First-principles data

r2SCAN+D3 gives t-O2Zr an E_form of -3.8 eV per atom. Measurements on O2Zr (monoclinic, P21/c) find a formation enthalpy of -262.3 kcal/mol (298 K).

revPBE predicts that rock salt SSm (Fm-3m, no. 225) (4f electrons in the valence) has an E_form of -2.1 eV per atom. As measured, it has a formation enthalpy of -430.9 kJ/mol (298 K).

r2SCANh predicts that trirutile CoO6Sb2 has a lattice parameter along the a axis of 4.651 Å and a unit-cell parameter c of 9.281 Å. Experiment gives it a = 4.64, c = 9.25 Å (trirutile).

PBE0 predicts that orthorhombic Ba2O4Si (Pnma, no. 62) has a calculated energy gap of 7.2 eV.

HSE06 predicts that GaInO3 II has a calculated energy gap of 3.3 eV. Measurements on GaInO3 (β-Ga2O3 type, C2/m) find a band gap of 3.3 eV (approximate).

vdW-DF3-opt2 predicts that CeCo3B2 (P6/mmm) has a lattice parameter along the a axis of 5.007 Å and a unit-cell parameter c of 3.000 Å. Experiment gives it a = 5.061, c = 3.038 Å (diffraction).

AM05 predicts that chromium gallium carbide (Cr2GaC) (P63/mmc, no. 194) has a shear modulus of a randomly oriented polycrystal of 134 GPa, a polycrystalline elastic modulus E of 330 GPa, a Poisson coefficient ν in the isotropic approximation of 0.231, a second-order elastic constant C11 of 361 GPa, a second-order elastic constant C12 of 91.2 GPa and a second-order elastic constant C13 of 142 GPa.

optB88-vdW predicts that cubic EuF2 (remark: the same as its TO mode, since it is a metal in this method) has a LO(Γ) frequency of 177 1/cm. As measured, it has a zone-centre LO phonon of 347 cm⁻¹ (fluorite, 298 K).

HSE06 gives Li3N (P6/mmm) a calculated energy gap of 2.0 eV. Experimentally, it has a band gap of 2.18 eV (hexagonal alpha-Li3N, single crystal, optical measurement).

optB88-vdW predicts that skutterudite CoSb3 has a bulk elastic modulus of 83 GPa. When it is measured, the bulk modulus is 84 GPa (skutterudite).

rev-vdW-DF2 gives half-Heusler MnPtSn a lattice parameter along the a axis of 6.174 Å. In experiments on it, a = 6.263 Å (diffraction).

r2SCAN+D4 predicts that zirconium tin sulfide (ZrSnS3) (Pnma, no. 62) has a lattice parameter along the a axis of 9.360 Å, a b lattice parameter of 3.733 Å and a unit-cell parameter c of 13.905 Å. As measured, ZrSnS3 (Pnma) has a = 9.188, b = 3.717, c = 13.839 Å (diffraction, on the paper's own axes).

LDA predicts that intermetallic Ni2MnGa (Fm-3m, no. 225) has a net magnetization of 0.9 Bohr magnetons per atom. Experimentally, it has a saturation moment per atom of 1 μB (bulk samples).

PBE0 gives GaMo4S8 (F-43m) an E_form of -0.9 eV per atom.

revPBE predicts that Ru has a shear modulus of a randomly oriented polycrystal of 190 GPa, a polycrystalline elastic modulus E of 471 GPa, a Poisson coefficient ν in the isotropic approximation of 0.240, a second-order elastic constant C11 of 548 GPa, a second-order elastic constant C12 of 174 GPa and a second-order elastic constant C13 of 164 GPa. When it is measured, the shear modulus is 173 GPa (hcp), the Young's modulus is 422 GPa (hcp), the Poisson's ratio is 0.251 (hcp), the C11 is 562.6 GPa (hcp), the C12 is 188 GPa and the C13 is 167.4 GPa (hexagonal, single crystal, 293 K, ultrasonic).

AFQMC gives gallium arsenide (GaAs) (on the r2SCAN structure) (remark: in a supercell of 8 atoms, carried to the infinite crystal by the RPA) a mean atomic volume of 23 A^3/atom. As measured, it has a volume of 22.59 Å³/atom (diffraction).

AM05 gives sodium osmium oxide (NaOsO3) (Pnma, no. 62) a lattice parameter along the a axis of 5.374 Å, a b lattice parameter of 7.560 Å and a unit-cell parameter c of 5.326 Å. In the lab, NaOsO3 (Pnma) shows a = 5.384, b = 7.58, c = 5.328 Å (synchrotron powder XRD, on the paper's own axes).

revTPSS gives portlandite (CaH2O2) a mean atomic volume of 11 A^3/atom. Experimentally, CaH2O2 (P-3m1) has a volume of 10.96 Å³/atom (diffraction).

LDA gives cubic F2Sr (Fm-3m, no. 225) a highest zone-center phonon frequency with LO-TO splitting of 399 1/cm and a LO(Γ) frequency of 399 1/cm. Experiment gives F2Sr (Fm-3m) a zone-centre LO phonon of 391 cm⁻¹ (fluorite, F1u mode, infrared).

PBEsol gives lanthanum copper manganese sulfide (La4Cu6MnS10) (P-1, no. 2) (remark: in its own antiferromagnetic order) a net magnetization of 0.0 Bohr magnetons per atom.

MS2 gives rutile F2Mn (remark: in its own antiferromagnetic order) a net magnetization of 0.0 Bohr magnetons per atom.

AM05 predicts that NdScO3 (Pnma) has a second-order elastic constant C33 of 284 GPa, a second-order elastic constant C44 of 85.1 GPa and a second-order elastic constant C66 of 102 GPa.

revTPSS gives cerium rhodium arsenide (CeRhAs) (Pnma, no. 62) an E_form of -1.1 eV per atom.

diffusion Monte Carlo gives platinum sulfide (PtS) (P42/mmc, no. 131) (on the r2SCAN structure) a binding energy per atom relative to free atoms of 4.65 eV per atom. In experiments on it, the cohesive energy is 4.83 eV per atom.

optB86b-vdW gives vulcanite CuTe (Pmmn, no. 59) a lattice parameter along the a axis of 3.208 Å, a b lattice parameter of 3.993 Å and a unit-cell parameter c of 7.059 Å. When it is measured, a = 3.15 Å (powder X-ray diffraction, on the paper's own axes).

r2SCAN gives erbium bismuth tungsten oxide (ErBiW2O9) (Pnma, no. 62) a lattice parameter along the a axis of 31.889 Å, a b lattice parameter of 5.633 Å and a unit-cell parameter c of 3.930 Å. Experimentally, ErBiW2O9 (Pnma) has a = 32.112, b = 5.64, c = 3.958 Å (293 K, diffraction, on the paper's own axes).

PBEsol gives cubic F2Hg a calculated smallest direct band-gap energy Eg,dir of 0.78 eV.

r2SCAN predicts that CdCu2S4Si (Pmn21, no. 31) has a lattice parameter along the a axis of 7.617 Å, a b lattice parameter of 6.441 Å and a unit-cell parameter c of 6.241 Å. As measured, it has a = 7.609, b = 6.481, c = 6.249 Å (single crystal, 296 K, single-crystal XRD, on the paper's own axes).

vdW-DF2 predicts that rock salt BaSe has a mean atomic volume of 39 A^3/atom. In experiments on it, the volume is 35.94 Å³/atom (diffraction).

r2SCAN gives kyawthuite (BiO4Sb) (C2/c, no. 15) a highest zone-center phonon frequency with LO-TO splitting of 774 1/cm.

HSE06 predicts that BiO12P3Pb3 (Cc, no. 9) has a lattice parameter along the a axis of 10.500 Å, a b lattice parameter of 14.819 Å, a unit-cell parameter c of 9.076 Å and a lattice parameter β of 125.27 °.

r2SCAN gives ScCo2 (Fd-3m) a lattice parameter along the a axis of 6.897 Å. Experiment gives it a = 6.921 Å (C15 Cu2Mg type).